Relaxed structures from a DFT study of Ir on Y's site in Y3Al5O12 (Ia-3d)

They can include metastable forms and reference structures, such as a clean host or a free molecule. Learned potentials proposed many of the starting structures, and made any amorphous part.

A periodic cell (Al20IrO48Y11, charge +1, atomic moments summing to 1 μB), relaxed in r2SCAN:
80
Lattice="6.0052 6.0052 -6.0052 6.0052 6.0052 6.0052 6.0052 -6.0052 -6.0052" pbc="T T T"
O 11.802 0.66 -10.104
Al 10.554 -0.001 -9.011
Al 9.029 2.994 -9.001
Al 15 3.003 -9.006
O 13.265 2.363 -8.599
O 9.411 1.198 -8.399
Al 12.01 2.977 -7.496
O 8.419 3.365 -7.213
O 7.781 -0.369 -6.613
O 6.609 -4.22 -6.373
O 11.396 1.762 -6.381
O 12.601 4.207 -6.371
Al 9.001 -1.506 -6.019
Y 9.005 1.496 -6.007
Al 9.011 4.491 -5.982
Y 15.009 4.508 -6.009
Al 6.02 6 -6.008
Al 11.993 5.995 -6.001
O 6.596 1.797 -5.645
O 10.244 -0.385 -5.453
O 7.755 5.593 -5.366
O 13.786 6.373 -5.404
O 8.408 -2.637 -4.791
O 14.425 2.638 -4.803
O 9.625 3.375 -4.768
Y 6.038 -2.976 -4.502
Al 6.005 3.028 -4.52
Y 12.017 3.001 -4.503
O 6.372 -0.599 -4.229
O 12.386 0.599 -4.22
O 11.611 5.394 -4.205
O 9.219 7.097 -3.667
O 8.637 1.213 -3.608
O 15.416 4.805 -3.617
O 4.818 2.404 -3.372
O 7.26 3.644 -3.417
O 13.24 8.402 -3.373
Y 4.507 -0.001 -3.006
Al 7.499 -0.001 -3.006
Y 10.509 -0.001 -3.006
Al 3.024 3.009 -3.016
Al 8.996 3.001 -3.01
Ir 7.508 6.004 -3.005
Al 10.468 6.004 -3.006
Y 13.514 6.005 -3.006
O 4.817 -2.405 -2.638
O 10.778 2.447 -2.623
O 13.241 3.606 -2.638
O 8.638 -1.214 -2.403
O 2.64 1.222 -2.407
O 9.22 4.911 -2.344
O 5.796 5.342 -1.913
O 6.372 0.598 -1.783
O 11.611 6.615 -1.806
Y 6.038 2.974 -1.507
Al 12.02 3.012 -1.5
Y 12.017 9.008 -1.509
O 8.407 2.636 -1.221
O 3.629 3.385 -1.229
O 9.625 8.634 -1.243
O 4.192 -0.366 -0.601
O 10.243 0.383 -0.558
O 7.755 6.416 -0.646
O 11.387 4.227 -0.387
Y 2.973 1.499 -0.03
Al 9.001 1.505 0.007
Y 8.978 4.505 0.025
Al 6.02 6.008 -0.003
Al 11.993 6.014 -0.011
Al 9.01 7.518 -0.029
O 5.382 1.776 0.381
O 6.609 4.218 0.363
O 11.395 10.246 0.369
O 10.198 6.371 0.595
O 9.635 2.618 1.223
Al 6.015 2.991 1.494
O 8.645 4.782 2.402
O 4.772 3.556 2.616
Al 7.518 6.004 3
O 6.38 5.405 4.214

A periodic cell (Al20IrO48Y11, charge +4), relaxed in HSE06 with forces of up to 0.11 eV/Å left:
80
Lattice="6.0052 6.0052 -6.0052 6.0052 6.0052 6.0052 6.0052 -6.0052 -6.0052" pbc="T T T"
O 11.871 0.459 -10.113
Al 10.511 -0.001 -9.011
Al 9.03 2.995 -8.988
O 13.16 2.085 -8.661
O 9.415 1.204 -8.394
Al 11.97 2.919 -7.489
O 8.428 3.394 -7.178
O 7.772 -0.361 -6.6
O 12.592 4.171 -6.402
O 6.609 -4.239 -6.34
O 11.415 1.735 -6.337
Al 8.986 -1.501 -5.997
Y 8.974 1.498 -6
Y 14.979 4.507 -6.016
Al 11.991 5.982 -6.002
Al 11.986 -0.002 -5.949
Al 9.051 4.482 -5.927
O 6.587 1.833 -5.615
O 10.222 -0.376 -5.426
O 13.777 6.365 -5.416
O 7.861 5.656 -5.093
O 8.407 -2.672 -4.772
O 14.434 2.609 -4.838
O 9.605 3.332 -4.742
Y 6.021 -2.91 -4.544
Y 12.047 2.995 -4.505
Al 5.964 3.085 -4.528
O 6.348 -0.61 -4.235
O 12.428 0.574 -4.237
O 11.607 5.388 -4.211
O 8.595 1.231 -3.581
O 15.42 4.799 -3.623
O 9.151 7.107 -3.464
O 4.848 2.422 -3.352
O 7.153 3.92 -3.354
O 13.249 8.414 -3.367
Al 9.035 -2.946 -3.006
Y 4.504 -0.001 -3.006
Al 7.468 -0.001 -3.005
Y 10.512 -0.001 -3.006
Al 9.037 2.943 -3.005
Ir 7.507 6.004 -3.005
Al 10.51 6.004 -3.006
Y 13.514 6.004 -3.006
O 4.848 -2.424 -2.659
O 10.799 2.421 -2.631
O 13.249 3.594 -2.645
O 9.151 4.901 -2.547
O 8.595 -1.232 -2.429
O 2.663 1.23 -2.397
O 5.865 5.546 -1.902
O 6.348 0.608 -1.776
O 11.607 6.621 -1.8
Y 6.021 2.908 -1.468
Al 12.034 2.992 -1.506
Y 12.047 9.014 -1.507
O 9.606 8.677 -1.269
O 8.407 2.671 -1.239
O 3.652 3.416 -1.22
O 7.862 6.353 -0.92
O 4.163 -0.348 -0.584
O 10.223 0.374 -0.584
O 11.363 4.219 -0.416
Al 11.986 0 -0.061
Y 2.99 1.537 -0.098
Al 9.051 7.527 -0.084
Al 8.987 1.499 -0.014
Al 11.991 6.027 -0.009
Y 8.996 4.467 0.092
O 6.609 4.237 0.329
O 11.415 10.274 0.326
O 5.358 1.785 0.41
O 10.168 6.351 0.579
O 9.658 2.588 1.214
Al 6.028 3.012 1.5
O 8.669 4.774 2.391
O 4.793 3.583 2.625
Al 7.549 6.004 2.999
Al 9.03 9.014 2.977
O 6.423 5.429 4.231

A periodic cell (Al20IrO48Y11, charge +3, net moment 1 μB), relaxed in HSE06:
80
Lattice="6.0052 6.0052 -6.0052 6.0052 6.0052 6.0052 6.0052 -6.0052 -6.0052" pbc="T T T"
O 11.831 0.56 -10.094
Al 10.514 -0.003 -9.01
Al 9.028 2.994 -8.992
O 13.228 2.144 -8.653
O 9.401 1.2 -8.392
Al 11.998 2.92 -7.501
O 8.419 3.389 -7.182
O 7.772 -0.357 -6.603
O 6.609 -4.232 -6.355
O 11.406 1.74 -6.357
O 12.595 4.173 -6.399
Al 8.987 -1.498 -6.004
Al 11.995 -0.006 -5.985
Y 8.984 1.498 -6.001
Y 14.99 4.504 -6.019
Al 11.986 5.983 -6.003
Al 9.017 4.491 -5.929
O 6.589 1.83 -5.619
O 10.225 -0.375 -5.434
O 13.777 6.359 -5.415
O 7.785 5.642 -5.151
O 8.401 -2.659 -4.782
O 14.425 2.612 -4.837
O 9.607 3.347 -4.748
Y 6.019 -2.943 -4.537
Y 12.032 2.992 -4.507
Al 5.99 3.084 -4.52
O 6.347 -0.604 -4.233
O 12.415 0.575 -4.241
O 11.614 5.383 -4.208
O 8.602 1.232 -3.585
O 15.406 4.801 -3.627
O 9.181 7.082 -3.57
O 4.848 2.427 -3.359
O 7.219 3.868 -3.367
O 13.242 8.411 -3.362
Al 9.017 -2.979 -3.01
Y 4.502 -0.002 -3.006
Al 7.474 -0.001 -3.006
Y 10.507 -0.003 -3.007
Al 9.023 2.975 -3.002
Ir 7.505 5.998 -3.009
Al 10.501 6 -3.005
Y 13.51 6.004 -3.007
O 4.847 -2.43 -2.654
O 13.243 3.595 -2.651
O 10.791 2.425 -2.634
O 8.602 -1.234 -2.429
O 2.659 1.225 -2.404
O 9.186 4.914 -2.44
O 5.823 5.437 -1.919
O 6.346 0.601 -1.78
O 11.613 6.623 -1.804
Y 6.019 2.937 -1.475
Al 12.028 2.996 -1.51
Y 12.029 9.014 -1.508
O 9.607 8.659 -1.266
O 8.4 2.653 -1.233
O 3.636 3.403 -1.219
O 7.788 6.363 -0.866
O 4.156 -0.355 -0.579
O 10.225 0.372 -0.578
O 11.374 4.216 -0.406
Y 2.985 1.528 -0.067
Al 9.017 7.515 -0.085
Al 11.995 0.002 -0.031
Al 8.987 1.494 -0.009
Al 11.986 6.023 -0.01
Y 8.99 4.472 0.058
O 6.608 4.228 0.343
O 11.405 10.268 0.341
O 5.367 1.785 0.398
O 10.161 6.357 0.572
O 9.641 2.598 1.211
Al 6.021 3.004 1.503
O 8.664 4.777 2.396
O 4.783 3.574 2.625
Al 7.537 6.004 2.998
Al 9.028 9.013 2.979
O 6.41 5.427 4.231

A periodic cell (Al20IrO48Y11, charge +2), relaxed in HSE06 with forces of up to 0.12 eV/Å left:
80
Lattice="6.0052 6.0052 -6.0052 6.0052 6.0052 6.0052 6.0052 -6.0052 -6.0052" pbc="T T T"
O 11.795 0.651 -10.089
Al 10.531 0 -9.01
Al 9.032 2.995 -8.992
O 13.274 2.182 -8.645
O 9.398 1.199 -8.388
Al 12.022 2.921 -7.511
O 8.416 3.389 -7.18
O 7.779 -0.353 -6.604
O 6.615 -4.223 -6.363
O 11.404 1.744 -6.37
O 12.604 4.174 -6.396
Al 8.992 -1.498 -6.011
Y 8.995 1.504 -6.002
Y 14.998 4.5 -6.015
Al 11.99 5.986 -6.001
Al 9 4.502 -5.928
O 6.599 1.831 -5.621
O 10.229 -0.375 -5.44
O 13.784 6.358 -5.411
O 7.746 5.635 -5.187
O 8.402 -2.647 -4.787
O 14.423 2.614 -4.836
O 9.618 3.363 -4.749
Y 6.025 -2.965 -4.527
Y 12.029 2.997 -4.512
Al 6.016 3.083 -4.508
O 6.352 -0.594 -4.23
O 12.407 0.578 -4.237
O 11.623 5.383 -4.204
O 9.223 7.08 -3.659
O 8.617 1.231 -3.587
O 15.404 4.805 -3.627
O 4.852 2.43 -3.36
O 7.269 3.825 -3.374
O 13.243 8.411 -3.359
Y 4.507 -0.002 -3.006
Al 7.484 0 -3.005
Y 10.509 -0.001 -3.005
Al 3.026 3.009 -3.024
Al 9.021 3.003 -2.994
Ir 7.508 5.997 -3.01
Al 10.49 6.004 -3.005
Y 13.514 6.005 -3.005
O 4.851 -2.43 -2.651
O 13.242 3.599 -2.652
O 10.794 2.434 -2.632
O 8.617 -1.232 -2.425
O 2.662 1.224 -2.412
O 9.226 4.925 -2.353
O 5.791 5.352 -1.928
O 6.35 0.594 -1.781
O 11.623 6.627 -1.806
Y 6.028 2.964 -1.482
Al 12.03 3.005 -1.507
Y 12.026 9.012 -1.503
O 9.616 8.645 -1.261
O 8.402 2.646 -1.224
O 3.626 3.39 -1.218
O 7.746 6.371 -0.823
O 4.159 -0.355 -0.575
O 10.229 0.374 -0.571
O 11.39 4.217 -0.391
Al 8.998 7.505 -0.083
Al 12.001 0.011 0
Y 2.985 1.521 -0.041
Al 8.991 1.497 -0.001
Y 8.989 4.482 0.034
Al 5.997 5.994 -0.004
Al 11.989 6.023 -0.009
O 5.384 1.786 0.385
O 6.615 4.222 0.353
O 11.403 10.265 0.357
O 10.164 6.359 0.571
O 9.631 2.613 1.212
Al 6.024 2.999 1.502
O 8.666 4.781 2.406
O 4.787 3.569 2.625
Al 3.013 3 2.989
Al 7.533 6.005 3
O 6.402 5.426 4.233

A periodic cell (Al20IrO48Y11, charge +1, net moment 1 μB), relaxed in HSE06 with forces of up to 0.13 eV/Å left:
80
Lattice="6.0052 6.0052 -6.0052 6.0052 6.0052 6.0052 6.0052 -6.0052 -6.0052" pbc="T T T"
O 11.826 0.519 -10.201
Al 9.022 -2.982 -9.019
Al 10.594 -0.01 -9
O 13.196 2.586 -8.65
O 9.435 1.195 -8.421
Al 11.987 3.035 -7.503
O 8.412 3.35 -7.231
O 7.787 -0.356 -6.635
O 6.618 -4.236 -6.37
O 11.417 1.788 -6.388
O 12.582 4.234 -6.342
Al 9.009 -1.491 -6.03
Y 9.021 1.486 -6.041
Al 9.076 4.447 -6.032
Y 14.989 4.516 -6.025
Al 11.988 6.009 -5.998
O 6.591 1.789 -5.67
O 10.25 -0.364 -5.475
O 13.783 6.383 -5.404
O 7.821 5.535 -5.349
O 8.415 -2.626 -4.822
O 14.431 2.676 -4.788
O 9.634 3.333 -4.8
Al 5.93 2.989 -4.572
Y 6.034 -2.97 -4.488
Y 12.027 2.993 -4.504
O 6.378 -0.608 -4.224
O 12.347 0.623 -4.19
O 11.589 5.426 -4.206
O 8.625 1.223 -3.62
O 15.427 4.816 -3.597
O 9.109 7.106 -3.638
O 7.183 3.668 -3.481
O 4.81 2.398 -3.366
Ir 7.51 5.664 -3.357
O 13.222 8.391 -3.371
Al 8.931 -2.981 -2.988
Y 4.499 -0.005 -3.022
Al 7.496 0.002 -3.003
Y 10.506 -0.002 -3.021
Al 9.036 2.96 -3.024
Al 10.42 6.025 -3.024
Y 13.509 6.006 -3.014
O 4.764 -2.373 -2.638
O 10.793 2.425 -2.626
O 13.231 3.616 -2.639
O 9.192 4.82 -2.497
O 8.666 -1.168 -2.391
O 2.638 1.223 -2.406
O 5.884 5.379 -1.904
O 6.36 0.61 -1.793
O 11.575 6.606 -1.82
Y 6.016 2.981 -1.493
Al 12.023 3.006 -1.496
Y 11.989 8.986 -1.528
O 8.388 2.649 -1.246
O 3.634 3.385 -1.23
O 9.593 8.639 -1.229
O 4.188 -0.351 -0.617
O 10.218 0.389 -0.586
O 11.384 4.223 -0.393
O 7.815 6.375 -0.446
Al 11.973 -0.009 -0.054
Y 2.981 1.522 -0.038
Al 8.987 1.518 -0.008
Y 8.97 4.532 0.021
Al 6.072 6.03 -0.003
Al 11.993 6.002 -0.015
Al 9.021 7.522 0.015
O 11.376 10.226 0.318
O 5.361 1.786 0.37
O 6.593 4.197 0.364
O 10.239 6.382 0.616
O 9.625 2.622 1.208
Al 5.995 2.989 1.499
O 8.626 4.796 2.382
O 4.754 3.543 2.625
Al 9.016 3 2.987
Al 7.508 6.017 2.99
O 6.379 5.403 4.212

A periodic cell (Al20IrO48Y11, net moment 2 μB), relaxed in HSE06 with forces of up to 0.16 eV/Å left:
80
Lattice="6.0052 6.0052 -6.0052 6.0052 6.0052 6.0052 6.0052 -6.0052 -6.0052" pbc="T T T"
O 11.814 0.651 -10.131
Al 10.583 -0.001 -9.012
Al 9.025 2.993 -9.011
O 13.24 2.5 -8.618
O 9.418 1.19 -8.411
Al 12.004 3.018 -7.497
O 8.42 3.335 -7.228
O 7.792 -0.366 -6.621
O 6.603 -4.204 -6.381
O 11.404 1.786 -6.381
O 12.602 4.219 -6.345
Al 9.012 -1.505 -6.026
Y 9.01 1.493 -6.009
Al 9.016 4.489 -6.027
Y 15.02 4.507 -6.006
Al 6.041 5.993 -6.015
Al 11.997 6.002 -6
O 6.595 1.782 -5.673
O 10.248 -0.375 -5.463
O 7.783 5.613 -5.518
O 13.799 6.368 -5.396
O 8.414 -2.632 -4.806
O 14.424 2.666 -4.789
O 9.617 3.376 -4.793
Y 6.041 -2.988 -4.498
Al 5.999 2.983 -4.518
Y 12.008 3.005 -4.495
O 6.377 -0.601 -4.218
O 12.354 0.619 -4.195
O 11.603 5.405 -4.199
O 9.208 7.127 -3.65
O 8.671 1.184 -3.627
O 15.423 4.813 -3.606
O 4.791 2.388 -3.374
O 7.233 3.486 -3.395
O 13.228 8.392 -3.372
Al 8.981 -2.997 -2.996
Y 4.501 0.001 -3.006
Al 7.513 -0.001 -3.007
Y 10.514 -0.001 -3.005
Al 3.019 3.01 -3.006
Al 8.976 2.996 -3.017
Ir 7.506 6.036 -2.976
Al 10.439 6.003 -3.006
Y 13.512 6.003 -3.005
O 4.796 -2.392 -2.64
O 10.773 2.456 -2.63
O 13.228 3.617 -2.64
O 8.668 -1.19 -2.385
O 2.631 1.213 -2.407
O 9.205 4.886 -2.357
O 5.81 5.36 -1.884
O 6.379 0.597 -1.794
O 11.603 6.604 -1.815
Y 6.042 2.986 -1.522
Al 12.008 3.021 -1.501
Y 12.009 9.006 -1.511
O 8.415 2.63 -1.204
O 3.623 3.374 -1.228
O 9.618 8.633 -1.22
O 4.219 -0.372 -0.618
O 10.248 0.372 -0.547
O 7.781 6.4 -0.503
O 11.391 4.228 -0.375
Y 2.967 1.481 -0.021
Al 9.014 1.503 0.015
Y 8.974 4.52 0.013
Al 6.037 6.015 0.006
Al 11.996 6.006 -0.012
Al 9.018 7.521 0.015
O 5.387 1.775 0.368
O 6.604 4.203 0.366
O 11.406 10.223 0.372
O 10.222 6.373 0.61
O 9.628 2.631 1.222
Al 6.004 2.983 1.493
O 8.637 4.79 2.401
O 4.77 3.549 2.623
Al 7.503 6.004 3
O 6.348 5.383 4.187

A periodic cell (Al20IrO48Y11, charge -1, net moment 1 μB), relaxed in HSE06 with forces of up to 0.12 eV/Å left:
80
Lattice="6.0052 6.0052 -6.0052 6.0052 6.0052 6.0052 6.0052 -6.0052 -6.0052" pbc="T T T"
O 11.534 0.681 -10.329
Al 10.546 0.039 -9.073
Al 14.984 2.979 -9.015
O 13.226 2.557 -8.62
O 9.37 1.206 -8.417
Al 12.001 3.024 -7.5
O 8.406 3.343 -7.226
O 7.786 -0.365 -6.619
O 6.637 -4.209 -6.4
O 11.389 1.809 -6.356
O 12.612 4.222 -6.347
Al 8.991 -1.513 -6.018
Y 9 1.498 -6.023
Al 9.017 4.496 -6.028
Y 15.021 4.502 -6.013
Al 6.034 6.011 -5.983
Al 12.02 6.004 -5.996
Al 11.94 0.015 -5.949
O 6.601 1.798 -5.634
O 7.792 5.616 -5.563
O 10.187 -0.363 -5.395
O 13.821 6.356 -5.392
O 8.376 -2.61 -4.801
O 14.417 2.628 -4.802
O 9.629 3.352 -4.813
Y 6.037 -3.095 -4.468
Al 6.006 3.02 -4.509
Y 12.018 3.019 -4.505
O 6.356 -0.571 -4.214
O 12.374 0.618 -4.213
O 11.649 5.413 -4.21
O 9.485 7.325 -3.685
O 8.643 1.209 -3.623
O 15.396 4.788 -3.598
O 4.828 2.414 -3.354
O 7.283 3.604 -3.389
O 13.202 8.393 -3.354
Y 4.505 -0.019 -2.986
Al 7.508 -0.006 -3.006
Y 10.507 -0.023 -2.982
Al 9.078 2.945 -3.02
Al 3.021 3.001 -2.99
Y 13.513 5.997 -2.996
Al 10.472 6.068 -3.043
Al 15.003 8.997 -3.003
O 4.766 -2.399 -2.631
O 10.831 2.391 -2.642
O 13.232 3.614 -2.641
O 8.657 -1.187 -2.385
O 2.652 1.209 -2.434
O 9.456 4.748 -2.441
Ir 7.506 5.305 -2.304
O 6.383 0.602 -1.786
O 11.628 6.598 -1.788
O 5.556 5.442 -1.747
Y 6.02 2.982 -1.459
Al 12.027 3.014 -1.492
Y 12.002 9.014 -1.5
O 8.447 2.585 -1.228
O 3.61 3.346 -1.199
O 9.621 8.638 -1.211
O 4.242 -0.373 -0.606
O 10.223 0.348 -0.646
O 7.729 6.389 -0.603
O 11.403 4.199 -0.345
Al 9.035 1.473 0.004
Y 8.992 4.46 0.018
Al 11.992 5.991 -0.001
Al 9.007 7.509 -0.02
Y 2.971 1.464 0.091
O 5.447 1.79 0.358
O 6.566 4.228 0.416
O 11.396 10.217 0.367
O 10.185 6.354 0.587
O 9.566 2.643 1.211
Al 5.977 2.996 1.529
O 8.63 4.787 2.399
O 4.79 3.647 2.654
Al 7.504 6.007 3.006
O 6.355 5.387 4.188

A periodic cell (Al20IrO48Y11, charge -2), relaxed in HSE06 with forces of up to 0.24 eV/Å left:
80
Lattice="6.0052 6.0052 -6.0052 6.0052 6.0052 6.0052 6.0052 -6.0052 -6.0052" pbc="T T T"
O 11.528 0.686 -10.33
Al 10.565 0.037 -9.054
Al 14.984 2.975 -9.015
O 13.224 2.598 -8.634
O 9.372 1.212 -8.424
Al 12.003 3.026 -7.502
O 8.405 3.339 -7.224
O 7.792 -0.362 -6.625
O 6.631 -4.205 -6.404
O 11.376 1.819 -6.358
O 12.614 4.22 -6.344
Al 8.999 -1.506 -6.02
Al 11.963 0.013 -5.959
Y 9.004 1.496 -6.024
Al 9.016 4.498 -6.031
Y 15.026 4.504 -6.01
Al 6.035 6.01 -5.98
O 6.591 1.784 -5.655
O 7.794 5.628 -5.603
O 10.189 -0.358 -5.382
O 13.826 6.352 -5.386
O 8.383 -2.606 -4.805
O 14.427 2.651 -4.789
O 9.642 3.354 -4.824
Y 6.027 -3.089 -4.476
Al 6.008 3.004 -4.518
Y 12.013 3.02 -4.5
O 6.36 -0.569 -4.217
O 12.365 0.637 -4.2
O 11.647 5.419 -4.216
O 9.491 7.325 -3.691
O 8.653 1.197 -3.641
O 15.401 4.796 -3.593
O 4.821 2.411 -3.36
O 7.293 3.54 -3.445
O 13.197 8.386 -3.352
Y 4.5 -0.009 -2.997
Al 7.514 -0.006 -3.009
Y 10.509 -0.018 -2.986
Al 3.027 3.008 -2.986
Al 9.056 2.956 -3.018
Al 10.454 6.05 -3.042
Y 13.511 5.998 -2.997
O 4.764 -2.396 -2.631
O 10.829 2.378 -2.645
O 13.226 3.621 -2.642
O 8.666 -1.181 -2.38
O 2.647 1.214 -2.435
O 9.491 4.713 -2.425
Ir 7.507 5.23 -2.229
O 6.384 0.584 -1.793
O 11.622 6.594 -1.795
O 5.521 5.426 -1.711
Y 6.071 3.035 -1.482
Al 12.019 3.016 -1.498
Y 11.998 9.011 -1.502
O 8.457 2.535 -1.233
O 3.593 3.345 -1.199
O 9.621 8.642 -1.205
O 4.245 -0.375 -0.61
O 10.231 0.341 -0.636
O 7.718 6.447 -0.539
O 11.419 4.2 -0.344
Al 6.017 0.005 0.002
Al 9.047 1.469 0.017
Y 8.943 4.485 -0.033
Al 11.985 5.986 -0.007
Al 9.004 7.519 -0.003
Y 2.98 1.467 0.084
O 5.452 1.79 0.346
O 11.397 10.211 0.364
O 6.557 4.234 0.466
O 10.192 6.362 0.59
O 9.561 2.654 1.21
Al 5.966 2.983 1.531
O 8.627 4.792 2.416
O 4.783 3.636 2.66
Al 8.996 2.999 2.995
Al 7.5 6.01 3.007
O 6.347 5.381 4.182

A periodic cell (Al20IrO48Y11), relaxed in HSE06 with forces of up to 0.12 eV/Å left:
80
Lattice="6.0052 6.0052 -6.0052 6.0052 6.0052 6.0052 6.0052 -6.0052 -6.0052" pbc="T T T"
O 11.798 0.735 -10.082
Al 10.587 -0.001 -9.011
Al 9.011 3.011 -8.994
O 13.232 2.76 -8.627
O 9.405 1.194 -8.403
Al 11.983 3.076 -7.492
O 8.391 3.379 -7.178
O 7.788 -0.375 -6.633
O 11.424 1.787 -6.415
O 6.645 -4.217 -6.345
O 12.571 4.248 -6.31
Al 9.023 -1.5 -6.054
Y 9.008 1.487 -6.023
Y 15.015 4.514 -5.994
Al 11.982 6.013 -5.98
Al 8.983 4.492 -5.925
Al 6.027 6.008 -5.92
O 6.565 1.756 -5.706
O 10.27 -0.377 -5.522
O 13.794 6.379 -5.383
O 7.764 5.58 -5.172
O 8.448 -2.599 -4.805
O 14.395 2.624 -4.838
O 9.64 3.335 -4.777
Y 6.039 -2.968 -4.467
Al 5.977 2.927 -4.523
Y 12.009 2.986 -4.506
O 12.405 0.577 -4.263
O 6.354 -0.57 -4.225
O 11.604 5.411 -4.194
O 8.714 1.129 -3.664
O 15.41 4.81 -3.614
O 9.231 7.174 -3.59
O 4.746 2.357 -3.394
O 7.228 3.244 -3.391
O 13.227 8.412 -3.358
Al 8.981 -2.932 -2.989
Y 4.476 -0.001 -3.007
Al 7.514 -0.001 -3.006
Y 10.54 0.001 -3.005
Al 8.981 2.93 -3.022
Ir 7.611 6.004 -3.005
Al 10.451 6.004 -3.005
Y 13.512 6.005 -3.003
O 13.227 3.597 -2.653
O 4.746 -2.36 -2.616
O 10.803 2.397 -2.623
O 2.617 1.213 -2.397
O 9.23 4.836 -2.42
O 8.714 -1.13 -2.348
O 5.794 5.27 -1.935
O 6.354 0.569 -1.786
O 11.603 6.598 -1.817
Y 6.039 2.968 -1.548
Al 12.029 2.988 -1.492
Y 12.01 9.022 -1.502
O 8.448 2.598 -1.205
O 3.611 3.35 -1.236
O 9.64 8.674 -1.235
O 7.764 6.429 -0.84
O 4.146 -0.35 -0.561
O 10.269 0.374 -0.489
O 11.392 4.211 -0.39
Al 6.027 6.001 -0.091
Al 8.984 7.519 -0.086
Y 2.968 1.515 0.012
Al 9.024 1.498 0.042
Y 8.977 4.489 -0.017
Al 11.982 5.995 -0.031
O 6.646 4.215 0.333
O 5.387 1.793 0.383
O 11.424 10.222 0.405
O 10.151 6.354 0.554
O 9.616 2.653 1.23
Al 6.024 3.015 1.486
O 8.621 4.79 2.392
O 4.798 3.607 2.618
Al 7.507 6.005 3
Al 9.011 8.997 2.983
O 6.399 5.426 4.256

A periodic cell (Al20IrO48Y11, charge +4), relaxed in DD-RSH-CAM with forces of up to 0.12 eV/Å left:
80
Lattice="6.0052 6.0052 -6.0052 6.0052 6.0052 6.0052 6.0052 -6.0052 -6.0052" pbc="T T T"
O 11.881 0.418 -10.115
Al 10.518 -0.001 -9.011
Al 9.035 2.995 -8.989
O 13.12 2.033 -8.675
O 9.414 1.2 -8.407
Al 11.963 2.893 -7.487
O 8.446 3.4 -7.163
O 7.77 -0.358 -6.582
O 12.575 4.157 -6.407
O 6.594 -4.243 -6.339
O 11.427 1.729 -6.32
Al 8.984 -1.501 -5.999
Y 8.965 1.499 -5.996
Y 14.97 4.504 -6.021
Al 11.987 5.982 -6.001
Al 11.959 -0.008 -5.943
Al 9.057 4.48 -5.901
O 6.569 1.847 -5.609
O 10.213 -0.374 -5.437
O 13.775 6.362 -5.434
O 7.901 5.669 -5.04
O 14.451 2.604 -4.853
O 8.422 -2.672 -4.769
O 9.594 3.314 -4.735
Y 6.023 -2.911 -4.543
Y 12.058 2.989 -4.506
Al 5.958 3.111 -4.529
O 6.346 -0.595 -4.231
O 12.423 0.551 -4.239
O 11.607 5.4 -4.207
O 8.599 1.233 -3.558
O 15.419 4.803 -3.609
O 4.851 2.442 -3.355
O 9.14 7.108 -3.425
O 13.251 8.432 -3.363
O 7.113 3.973 -3.341
Al 9.062 -2.939 -3.013
Y 4.504 -0.001 -3.006
Al 7.471 -0.001 -3.005
Y 10.511 -0.001 -3.006
Al 9.064 2.936 -2.998
Al 3.029 3.009 -3.028
Ir 7.507 6.005 -3.006
Al 10.503 6.004 -3.006
Y 13.513 6.004 -3.006
O 4.852 -2.444 -2.657
O 10.808 2.431 -2.631
O 13.252 3.577 -2.648
O 9.139 4.9 -2.587
O 8.599 -1.235 -2.453
O 2.665 1.225 -2.411
O 5.876 5.587 -1.901
O 6.346 0.594 -1.78
O 11.607 6.608 -1.804
Y 6.023 2.909 -1.468
Al 12.038 2.993 -1.505
Y 12.058 9.019 -1.506
O 9.594 8.695 -1.276
O 8.422 2.671 -1.243
O 3.631 3.407 -1.213
O 7.902 6.34 -0.973
O 4.159 -0.351 -0.564
O 10.214 0.373 -0.574
O 11.385 4.212 -0.407
Al 11.959 0.006 -0.068
Y 2.987 1.536 -0.096
Al 9.058 7.529 -0.111
Al 8.985 1.499 -0.012
Al 11.987 6.027 -0.01
Y 8.993 4.468 0.09
O 6.594 4.241 0.328
O 11.426 10.28 0.309
O 5.38 1.792 0.401
O 10.164 6.354 0.558
O 9.636 2.597 1.207
Al 6.032 3.011 1.5
O 8.67 4.778 2.405
O 4.802 3.572 2.626
Al 7.546 6.004 2.999
O 6.418 5.453 4.233
